When rhombohedral BrF₂Na (R3̄m, No. 166) is calculated with HSE, the calculated Eg (direct) is 3.335 eV and the harmonic average of the effective mass of holes over crystal directions is 1.320 mₑ.

As measured, AgCd2GaSe4 (Pmn21) has a band gap of 1.7 eV (293 K, optical absorption edge). When monoclinic AgCd₂GaSe₄ (Cm, No. 8) is calculated with GGA-PBEsol, the calculated band gap is 0.00 eV.

We ran PET-OMat-S (machine-learned potential) on orthorhombic Co₄Cu₃Fe (Pmmm, No. 47) and found that its VRH shear modulus G is 69.19 GPa, its E_VRH is 183.0 GPa, its Poisson's ratio from the Hill-averaged bulk and shear moduli is 0.323, its vL (polycrystal) is 5.471 km s⁻¹, its polycrystalline transverse sound velocity is 2.801 km s⁻¹ and its Debye temperature from elastic constants is 415.7 K.

We ran SevenNet-0 (machine-learned potential) on tetragonal Al₄Ge₂MnY₂ (I4/mmm, No. 139) and found that its lowest zone-centre optic mode frequency (negative when imaginary) is 60.52 1/cm.

When Hf4TiS5Se5 (P3m1) (+1% biaxial strain in the (0001) plane) is calculated with rVV10, the strain energy per atom is 2.057 meV/atom and the mean in-plane normal stress in the tension-positive convention is 1.379 GPa.

We ran r²SCAN on trigonal Ga₂Rh₂Sn (P3̄m1, No. 164) and found that its formation enthalpy is -0.47 eV/atom.

We ran PET-OMat-S (machine-learned potential) on orthorhombic Cs₃I₂ORb (Immm, No. 71) and found that its cell volume per atom is 47.5 A^3/atom.

We ran HSE on triclinic AlGaP₂Se₄Te₄ (P1, No. 1) and found that its cell volume per atom is 30.9 A^3/atom.

When Nb3Ag (P4/nmm) is calculated with r²SCAN, the cell volume per atom is 17.9 A^3/atom.

We ran GGA-PBEsol on monoclinic I₅TlZn₂ (C2, No. 5) and found that its one-third of the trace of the high-frequency dielectric tensor is 4.739 and its n∞ (orientational average) is 2.177.

We ran GGA-PBEsol on tetragonal Na₃NiO₂ (P4₂/mnm, No. 136) (spins ferromagnetic) and found that its calculated band gap is 0.00 eV.

We ran GGA-PBEsol on Ca2RuAgO6 (R3) and found that its cell volume per atom is 12.5 A^3/atom.

We ran PET-OMat-S (machine-learned potential) on tetragonal Al₄HfIr₅ (P4/mmm, No. 123) (+0.75% uniaxial strain along [001]) and found that its cell volume per atom is 14.5 A^3/atom.

When tetragonal AuPd₂Sn (P4/mmm, No. 123) is calculated with PET-OMat-S (machine-learned potential), the formation enthalpy is -0.37 eV/atom.

When orthorhombic Cs₂I₃Tl (Immm, No. 71) is calculated with r²SCAN, the harmonic average of the effective mass of holes over crystal directions is 1.414 mₑ.

When tetragonal MnTiW₂ (P4/nmm, No. 129) (+1.2% biaxial strain in the (001) plane) is calculated with r²SCAN, the electronic density of states near the Fermi level (within about 0.2 eV) is 0.527 states/eV per atom, the strain energy per atom is 5.727 meV/atom and the mean in-plane normal stress in the tension-positive convention is 5.419 GPa.